crystal & symmetry & system & method & result & observed \\
\hline
La$_{2}$ZrS$_{5}$ & Pnma, #62 & - & optB86b-vdW & volume per atom 22 Å³ per atom & volume = 21.71 Å³/atom (100 K, diffraction) \\
layered LiCoO2 & R-3m & on the r2SCAN+U structure & evGW0 & calculated direct gap E$_{g}$^dir 3.44 eV & - \\